First-principles data

At the PBE0@PBE level, anti-Ruddlesden-Popper Ca4Sb2O shows a calculated smallest direct gap of 2.683 eV.

At the PBE0 level, tetragonal ordered In0.5Sc0.5N (space group P-4m2, no. 115) (+0.5% biaxial strain in the (001) plane) shows a calculated smallest direct gap of 3.696 eV.

At the HSE06@PBE level, a sheet of InS (+3% biaxial strain in its plane) shows a calculated smallest direct gap of 2.273 eV.

According to HSE06+D3(BJ), zinc-blende InP (space group F-43m) has a calculated smallest direct gap of 1.489 eV. Experimentally, it has a band gap of 1.35 eV (300 K).

According to DFT (PBEsol), trigonal Al3PAs2 (space group P3m1, no. 156) has a calculated smallest direct gap of 1.931 eV.

At the DFT (PBEsol) level, tetragonal Zr2Rb2O5 (space group P4/mmm, no. 123) shows a calculated smallest direct gap of 1.895 eV.

At the HSE06@PBE level, cubic perovskite lead metastannate (space group Pm-3m, no. 221) (at 4 GPa) shows a calculated smallest direct gap of 4.142 eV. Experimentally, PbSnO3 (Fd-3m) at ambient pressure has a band gap of 2.8 eV (powder, UV-vis diffuse reflectance).

According to DFT-LDA, rhombohedral LaBa2SbO6 (space group R-3, no. 148) (+2% biaxial strain in the (0001) plane) has a calculated smallest direct gap of 4.044 eV.

At the PBE+D3 level, hexagonal zinc telluride (space group P63mc, no. 186) shows a calculated smallest direct gap of 1.309 eV. As measured, ZnTe (P63mc) has a band gap of 2.3 eV (nanostructure, micro-photoluminescence of single nanowires at room temperature).

At the DFT (PBE) level, orthorhombic Ta3O7F (space group Cmmm, no. 65) shows a calculated smallest direct gap of 2.882 eV.

According to r2SCAN meta-GGA, monoclinic Ge3TiO8 (space group C2/m, no. 12) has a calculated smallest direct gap of 2.413 eV.

At the HSE06@PBE level, rhombohedral lithium hexafluoroarsenate (space group R-3, no. 148) shows a calculated smallest direct gap of 7.441 eV.

According to HSEsol, tetragonal platinum monoxide (space group P42/mmc, no. 131) has a calculated smallest direct gap of 0.904 eV.

At the DFT (PBEsol) level, monoclinic SnSi2O6 (space group C2, no. 5) (-0.75% biaxial strain in the (001) plane) shows a calculated smallest direct gap of 3.501 eV.

At the GW (G0W0 from PBE) level, tetragonal ordered Na2S0.5Se0.5 (space group P4/mmm, no. 123) (+1% biaxial strain in the (001) plane) shows a calculated smallest direct gap of 3.857 eV.

According to DFT-LDA, a freestanding sheet of ordered MoS1.5Se0.5 has a calculated smallest direct gap of 1.772 eV.